{"formula": "scandium indium gallium oxide ScInGa₂O₆", "sg": "No. 146", "case": "biaxially strained by -0.75% in the (0001) plane", "xc": "DFT (LDA)", "remark": "doubtful", "hole eff. mass (directional harmonic avg.) [m_0]": 1.816}
{"formula": "In₃PAsBi", "sg": "No. 44", "xc": "MACE-MPA-0 (machine-learned potential)", "incompressibility [GPa]": 49}
{"formula": "lanthanum lutetium oxide", "sg": "No. 156", "case": "+1.5% equibiaxial strain in (0001), other strain components zero", "xc": "PBE+D3(BJ)", "strain-induced change in total energy [meV atom⁻¹]": 7.006, "⟨σ∥⟩ (tension positive) [GPa]": 4.847}
{"formula": "Mn2NiAuBi2", "sg": "R3m", "xc": "LAK", "total magnetic moment per atom [μB per atom]": 1.5}
{"formula": "ordered Ga₀.₇₅Al₀.₂₅P₀.₅Sb₀.₅", "sg": "No. 42", "xc": "DFT-PBE", "average volume per atom [Å^3/atom]": 25}
{"formula": "rock-salt RbF", "sg": "Fm-3m", "xc": "DFT-PBEsol", "average volume per atom [Å^3/atom]": 22, "experiment": "volume = 22.43 Å³/atom (diffraction)"}
{"formula": "ordered SnHf₀.₅Ti₀.₅O₃", "sg": "No. 38", "xc": "PBEsol+U", "hole eff. mass (directional harmonic avg.) [m_0]": 0.499}
{"formula": "Hf2Ru5N7", "sg": "C2/m", "xc": "PET-OMAD-S (machine-learned potential)", "polycrystalline shear modulus in the Voigt-Reuss-Hill approximation [GPa]": 98.12, "VRH Young's modulus [GPa]": 262.9}
{"formula": "HfSSe", "sg": "No. 156", "xc": "PBE+D3(BJ)", "ΔHf [eV/atom]": -1.5}
{"formula": "ordered GeS₀.₂₅Se₀.₇₅", "sg": "No. 6", "case": "+1% equibiaxial strain in (001), other strain components zero", "xc": "HSE06@PBE", "theoretical minimum direct energy gap [eV]": 1.616}
{"formula": "InGaAl2P4", "sg": "R3m", "xc": "DFT-PBEsol", "theoretical minimum direct energy gap [eV]": 1.222}
{"formula": "selenium", "sg": "No. 152", "xc": "PBEsol+D3", "theoretical minimum direct energy gap [eV]": 0.255, "experiment": "Se (β, P21/c): band gap = 1.74 eV"}